When cubic La₄Ni₆Rh₆Si (No. 229) is calculated with PBE, the formation energy is -0.44 eV/atom.
When hexagonal niobium diselenide (NbSe₂) (No. 194) is calculated with PBE+D3(BJ), the resistivity times mean free path, ρλ (along c) is 41.92 10⁻¹⁶ Ω m².
When orthorhombic MoSi₄V (No. 22) is calculated with MACE-MPA-0 (machine-learned potential), the shear modulus (Hill average) is 157.7 GPa and the Young's modulus (Hill average) is 381.0 GPa.
When hexagonal NaPd₂ (No. 194) is calculated with PBE, the density of states within about 0.4 eV of the Fermi level is 0.634 states/eV per atom.
We ran PBEsol on Ba2TiSnO6 (P4/mmm) (at 8 GPa) and found that its volume is 12.7 Å³/atom.
We ran PET-OMat-S (machine-learned potential) on Sr7CaTi8O24 (Pm-3m) (+1% biaxial strain in the (111) plane) and found that its energy relative to the unstrained cell is 2.530 meV/atom and its mean in-plane stress, positive in tension is 3.308 GPa.
When tetragonal F₄MnNi (No. 115) is calculated with PBE+U, the formation energy is -2.29 eV/atom.
We ran r2SCAN on orthorhombic silver thiophosphate (Ag₃PS₄) (No. 31) (+3.6% (001) biaxial strain) and found that its electron effective mass is 0.25 m_e.
When orthorhombic Fe₂MnNi₅Pt₄ (No. 25) (+1% (100) biaxial strain) is calculated with LDA, the longest distance from Fe to its first shell of neighbours is 2.696 Å and the strain normal to the (100) plane is -1.210 %.
When monoclinic ordered PdSi₀.₂₅Ge₀.₇₅ (No. 6) is calculated with PBEsol, the density is 8.985 g/cm³, the mean distance to the nearest neighbour is 2.473 Å, the lattice constant a is 5.714 Å, the lattice constant b is 3.502 Å, the lattice constant c is 6.203 Å and the β of the conventional cell is 90.06 °.
We ran Stillinger-Weber (force field) on CdZn3Te4 (P3m1) (+1% uniaxial strain along [0001]) and found that its energy relative to the unstrained cell is 0.544 meV/atom and its uniaxial stress, positive in tension is 0.594 GPa.
We ran optB88-vdW on alpha-SnO (P4/nmm) (+2.4% biaxial strain in the (001) plane) and found that its calculated band gap is 0.77 eV. When unstrained SnO (P4/nmm) is measured, the band gap is 0.7 eV (indirect, optical absorption).
When an ultrathin sheet of PtS₃Se₃Zr₂ is calculated with r2SCAN, the electron affinity is 4.91 eV.
When ZrTiO4 (P-4m2) is calculated with GW (G0W0@PBE), the calculated band gap is 3.81 eV. In experiments on ZrTiO4 (alloy, Pbcn), the band gap is 3.65 eV (diffuse reflectance at room temperature).
When monoclinic sodium hydrogen sulfide (NaHS) (No. 11) is calculated with PET-MAD-S 1.6+D3(BJ) (machine-learned potential), the volume is 16.4 Å³/atom.
When orthorhombic potassium monofluorophosphate (K₂PO₃F) (No. 62) is calculated with r2SCAN, the electron effective mass is 0.53 m_e.